DFT results

Compound  Symmetry  Case  Theory  Remark  Result  observed
body-centered cubic V  -  +1.5% biaxial strain in the (110) plane, other dimensions held  GGA-PBE  -  DOS within ~0.2 eV of E_F 1.761 states/eV per atom; Fermi-surface average of v_F 3.949 10⁵ m/s; strain energy 7.646 meV/atom; mean in-plane stress σ_∥ (positive = tensile) 5.325 GPa  -
HfTiVN3  P-3m1  -  GGA-PBEsol  -  computed band gap 0.00 eV  -
Cr4AlSnC2  P-6m2  -  LDA  -  net magnetic moment μ 0.14 μ_B/atom  -
InO6ScY2  R3  -  rSCAN  doubtful  hole eff. mass (directional harmonic avg.) 3.154 m₀  -
rock-salt ScS  Fm-3m  -  GGA-PBE  -  volume 17.7 Å³/atom  volume 17.23 Å³/atom (diffraction)
CoRuSi4  R-3m  -  SevenNet-l3i5 (machine-learned potential)  -  formation energy from the elements -0.43 eV per atom  -
tetragonal Cu2S  -  -  r²SCAN  -  hole eff. mass (directional harmonic avg.) 1.014 m₀  Cu2S (P21/c): hole mass 1.82 m_e (2.2e+19 carriers per cm³, 300 K, undoped)
HfSiO4  F-43m  -  MACE-MPA-0 (machine-learned potential)  -  volume 23.4 Å³/atom  HfSiO4 (I41/amd): volume 10.73 Å³/atom (diffraction)
ordered Mg0.25Cd0.5Hg0.25Te  Pm  -1.5% uniaxial strain along [010]  GGA-PBEsol  -  computed minimum direct band gap 0.561 eV  -
BaO3P  P21/c  -1.5% uniaxial strain along [100]  GGA-PBE  -  electron band mass 1.39 m₀  -
GeLi2Se6W  R3  -  PET-MAD-S 1.6 (machine-learned potential)  without LO-TO splitting  highest Γ-point phonon frequency 277 cm^-1  -
ordered Ba0.5Sr0.5ZrO3  Pmm2  +2.4% uniaxial strain along [001]  LDA  -  volume 14.3 Å³/atom  -
AlMo6Pt  Pm-3  +1.5% uniaxial strain along [110]  GGA-PBE  -  DOS within ~0.2 eV of E_F 0.547 states/eV per atom  -
BeMg3Hg3S7  R3m  -  PBEsol+D3(BJ)  -  hole eff. mass (directional harmonic avg.) 0.361 m₀  -
Hf2TaC2N  P-3m1  -  MACE-MPA-0 (machine-learned potential)  -  Hill shear modulus 194.8 GPa; Young's modulus E in the Hill approximation 480.9 GPa; stiffness matrix element C11 577.4 GPa; stiffness matrix element C12 186.8 GPa; stiffness matrix element C13 171.0 GPa; stiffness matrix element C33 511.3 GPa  -
Co2O5Sr3  Immm  -  PBE+U  -  volume 14.6 Å³/atom  -